First-principles data

[r²SCAN+U+rVV10] Br6 Cr1 Fe1 Rb2 (space group Cc, no. 9): computed band gap = 1.47 eV
[PBE] Ga1 Mg1 (space group P4/mmm, no. 123): volume = 19.2 Å³ per atom [lab value: Ga1 Mg1 (I41/a): volume = 19.16 Å³/atom (diffraction)]
[a study of an altermagnet's splitting in HSE06 (with r²SCAN+U's k-mesh correction)] Cr2ClF5 (space group I41md): mean altermagnetic splitting in HSE06 = 0.044 eV
[r2SCAN] Fe1 Li1 O5 S1 (space group P-1, no. 2): energy of formation = -1.71 eV per atom
[BEEF-vdW against the same mixture] Ga1 Ni2 Sc1 (space group Fm-3m, no. 225), compare: mixture: energy in BEEF-vdW above the mixture of its competing phases = -8 meV per atom
[r2SCAN] Mg2MnF6 (space group P42/mnm): computed least direct gap = 3.82 eV
[r2SCAN] cubic PbF2: shear modulus = 25 GPa, Young's modulus = 67 GPa [lab value: shear modulus = 22.97 GPa (fluorite, single crystal, 300 K, Hill average of single-crystal constants, ultrasonic pulse), Young's modulus = 60.6 GPa (β)]
[HSE06] I7 Si1 Ta1 Te1 (space group C2/m, no. 12): computed least direct gap = 0.50 eV
[r²SCAN+U] Co1 Li1 O4 P1 (space group Pc, no. 7), element: Li: mean binding energy of the Li = 4.50 eV per atom, mean voltage for removing all the Li = 4.50 V, swelling with the Li, against the emptied crystal = 10.3 %, energy above rivals with all the Li removed = 81 meV per atom, mean voltage of taking out all its Li = 4.50 V
[r2SCAN] Be4 Hf1 Mo1 (space group F-43m, no. 216): energy of formation = -0.20 eV per atom
[HSE06] Ag1 In1 O8 W2 (space group P2/c, no. 13): computed band gap = 3.83 eV [lab value: Ag1 In1 O8 W2 (P2/c): band gap = 3.12 eV (nanostructure, UV-vis diffuse reflectance)]
[r2SCAN] Li1 S2 Sb1 (space group C2/m, no. 12), nonmagnetic calculation: energy of formation = -0.78 eV per atom